Simulation summary

formula  symmetry  system  functional  remark  result  experimental value
Hg2SSe  R-3m  -  MACE-MPA-0 (machine-learned potential)  without LO-TO splitting  maximum zone-center phonon frequency (no LO-TO splitting) 174 cm⁻¹  -
InGaP2  P3m1  -  DFT-PBE  -  mean atomic volume 23.6 A^3/atom  -
cubic SrTiO3  Pm-3m  -  PET-OMat-S (machine-learned potential)  -  Hill-averaged shear modulus G$_{H}$ 107.5 GPa; modulus of elasticity (Hill average) 266.0 GPa; c$_{11}$ 311.6 GPa; c$_{12}$ 97.50 GPa; c$_{44}$ 107.8 GPa; ν$_{VRH}$ 0.237  shear modulus = 116.8 GPa, Young's modulus = 267 GPa, C11 = 316 GPa (cubic perovskite), C12 = 102 GPa (cubic, single crystal, 298 K), C44 = 123.6 GPa (single crystal, 293 K, ultrasonic), Poisson's ratio = 0.23
rhombohedral magnesium germanium nitride  R-3m, no. 166  -  PET-OMat-S+D3(BJ) (machine-learned potential)  -  mean atomic volume 9.4 A^3/atom  -
SnFeGe  Ima2  spins ferromagnetic  DFT-PBE  -  average DOS within approximately ±0.4 eV of the Fermi level 0.563 states/eV per atom; spin polarization ratio near the Fermi energy -25.06 %; largest local magnetic moment (spin contribution) 1.414 Bohr magnetons  -
Ge2SbAlS5  -  sheet, -1.6% biaxial strain in its plane  RPBE  -  computed smallest direct gap 0.820 eV  -
ThVB4  Cmmm  -  DFT-PBEsol  -  lowest zone-center optical phonon frequency (negative if imaginary) 139.2 cm⁻¹  -
tetragonal Mn$_{6}$IrPtN$_{2}$  P4/mmm, no. 123  -  PET-OMat-S (machine-learned potential)  -  mean atomic volume 11.8 A^3/atom  -
monoclinic PtNiGeSi  P2$_{1}$/m, no. 11  -1.5% uniaxial strain along [010]  AM05  -  average DOS within approximately ±0.2 eV of the Fermi level 0.364 states/eV per atom; strain-induced change in total energy 0.780 meV atom⁻¹; stress along the uniaxial loading direction (positive for tension) -1.308 GPa  -
hexagonal copper gallium oxide  P6$_{3}$/mmc, no. 194  on the lattice of CuInO2  DFT-PBEsol  -  nearest-neighbor distance averaged over all atoms 1.959 Å; ⟨d$_{NN}$⟩ (Ga site, 6-fold coordination) 2.142 Å  -
orthorhombic FeCoB  Fmmm, no. 69  +3% shear strain between [010] and [100]  PET-OMat-S (machine-learned potential)  -  strain-induced change in total energy 3.087 meV atom⁻¹; τ 3.712 GPa  -
trigonal TiSi$_{2}$TaC$_{4}$  P3m1, no. 156  +1.6% biaxial strain in the (11-20) plane, other dimensions held  PET-OMAD-S (machine-learned potential)  -  strain-induced change in total energy 8.718 meV atom⁻¹; half-trace of the in-plane stress tensor (compression negative) 7.017 GPa  -
Ge  Ia-3  -1.5% biaxial strain in the (110) plane  DFT-PBEsol  -  mean atomic volume 20.6 A^3/atom  unstrained Ge (Fd-3m): volume = 22.63 Å³/atom (diffraction)
Cu2HgSnSe4  I-4  +1% biaxial strain in the (001) plane  DFT-PBE  -  lattice strain perpendicular to the (001) planes -1.284 %  -
Au  Fm-3m  -  AM05  -  average DOS within approximately ±0.2 eV of the Fermi level 0.283 states/eV per atom; average Fermi velocity 13.40 10⁵ m/s; Hill-averaged shear modulus G$_{H}$ 25.01 GPa; modulus of elasticity (Hill average) 71.58 GPa; c$_{11}$ 191.5 GPa; c$_{12}$ 163.8 GPa  shear modulus = 27 GPa (approximate value), Young's modulus = 80 GPa (fcc, 293 K), C11 = 186 GPa (fcc, single crystal, 298 K), C12 = 163.1 GPa (single crystal, 300 K, adiabatic)
wurtzite InSb  P63mc  -  PET-OMat-S+D3(BJ) (machine-learned potential)  -  c$_{44}$ 13.67 GPa; ν$_{VRH}$ 0.306; Vickers hardness (empirical model) 2.525 GPa; polycrystalline longitudinal sound velocity 3.273 km/s; transverse elastic wave velocity in the polycrystal 1.729 km/s; θ$_{D}$ from elastic constants 175.7 K  InSb (F-43m): Poisson's ratio = 0.298 (isotropic average of measured elastic constants), microindentation hardness = 220 kgf/mm², longitudinal speed of sound = 3.4 km/s, transverse speed of sound = 1.91 km/s (293 K); InSb (zincblende, F-43m): Debye temperature = 200 K (0 K)
tetragonal MnCoPt  I4mm, no. 107  +0.5% biaxial strain in the (100) plane  SevenNet-0 (machine-learned potential)  -  strain-induced change in total energy -0.140 meV atom⁻¹; half-trace of the in-plane stress tensor (compression negative) -0.075 GPa  -
hexagonal hafnium ditelluride  P6$_{3}$/mmc, no. 194  -  DFT (LDA)  -  average DOS within approximately ±0.2 eV of the Fermi level 0.343 states/eV per atom; total energy relative to the octahedrally coordinated 1T polytype 145.7 meV atom⁻¹  -
monoclinic ordered Ge$_{0.125}$Si$_{0.875}$  Cm, no. 8  -  AM05  doubtful: it includes the strain energy of another functional's geometry  ΔE$_{f}$ 0.01 eV atom⁻¹  -
tetragonal ordered W$_{0.5}$Mo$_{0.5}$O$_{3}$  P4/n, no. 85  -0.75% uniaxial strain along [100]  DFT-PBE  -  strain-induced change in total energy 0.431 meV atom⁻¹; stress along the uniaxial loading direction (positive for tension) -0.951 GPa  -
rhombohedral Ni$_{6}$HgSn  R-3m, no. 166  -  SevenNet-l3i5 (machine-learned potential)  without LO-TO splitting  maximum zone-center phonon frequency (no LO-TO splitting) 224 cm⁻¹  -
Zr2WMo3N6  P3m1  -2% biaxial strain in the (11-20) plane  DFT-PBEsol  -  mean atomic volume 10.2 A^3/atom  -
monoclinic Ga$_{3}$Al$_{3}$NAs$_{5}$  Pm, no. 6  -1.2% uniaxial strain along [001]  GFN1-xTB (tight binding)  -  mean atomic volume 20.5 A^3/atom  -
orthorhombic CaCdPCl  Pmm2, no. 25  -  PET-OMat-S (machine-learned potential)  -  ΔE$_{f}$ -1.05 eV atom⁻¹  -